Simulation summary

Sc2PBi in P63/mmc, at 0.5 GPa by r2SCAN -> lowest optical phonon at the zone centre (negative if imaginary) 59.11 cm⁻¹
MnRh2Al3 in P4/mmm, +3% biaxial strain in the (110) plane by r2SCAN -> net moment 0.47 μB/atom
paratellurite (tellurium(IV) oxide) by PBEsol -> lowest optical phonon at the zone centre (negative if imaginary) 61.89 cm⁻¹, mean electronic relative permittivity 6.025, long-wavelength refractive index (mean over directions) 2.454, birefringence (extraordinary less ordinary index) 0.168; vs experiment: electronic permittivity 5.38 (alpha, tetragonal paratellurite, single crystal, along c, 300 K, FT-IR reflectance), refractive index 2.35, size of the birefringence 0.16 (paratellurite, single crystal, at 589 nm)
BaSrAg2S2Se in Cm by r2SCAN -> energy of formation -1.42 eV/atom
Ba2AlSi in Amm2 by SevenNet-0 (machine-learned potential) -> shear modulus (Hill average) 8.74 GPa, Young's modulus (Hill average) 23.20 GPa, Poisson's ratio (Hill average) 0.328, longitudinal speed of sound in a polycrystal 2.943 km/s, transverse speed of sound in a polycrystal 1.489 km/s, elastic Debye temperature 152.3 K
InGa2Sn in P4/mmm by HSE06 (remark: without LO-TO splitting) -> top optical phonon 125 cm-1
RhPt in R-3m by HSE06 -> energy of formation -0.02 eV/atom
Ga4Al3N5P2 in Cm by HSE06 -> mean electron mass 0.20 m_e
MgNbZn2 in Fm-3m by HSE06 -> lowest optical phonon at the zone centre (negative if imaginary) 147.7 cm⁻¹
LuCo4Au in F-43m by MACE-MPA-0 (machine-learned potential) -> longitudinal speed of sound in a polycrystal 4.219 km/s, transverse speed of sound in a polycrystal 2.183 km/s, elastic Debye temperature 302.4 K
CdIn2GeN4 in I-42m by r2SCAN (remark: without LO-TO splitting) -> top optical phonon 708 cm-1
ordered LiTlS0.5Te1.5 in C2 by r2SCAN+D3(BJ)-ATM -> mean electron mass 0.20 m_e
TaN (tantalum mononitride) in I41md, +0.8% biaxial strain in the (001) plane by GLLB-SC -> theoretical smallest direct gap 1.263 eV
Al2B4As5P in Cm by HSE06 -> volume 16.1 Å³/atom
Sn2GeSi in P3m1 by PET-OMat-S (machine-learned potential) -> elastic constant C44 21.87 GPa, Poisson's ratio (Hill average) 0.268, Vickers hardness (empirical estimate) 3.914 GPa, longitudinal speed of sound in a polycrystal 4.110 km/s, transverse speed of sound in a polycrystal 2.312 km/s, elastic Debye temperature 249.4 K
ordered Zr0.5Ti0.5Sb in R-3m by PET-OMat-S (machine-learned potential) -> elastic constant C44 66.81 GPa, Poisson's ratio (Hill average) 0.321, longitudinal speed of sound in a polycrystal 4.504 km/s, transverse speed of sound in a polycrystal 2.314 km/s, elastic Debye temperature 269.4 K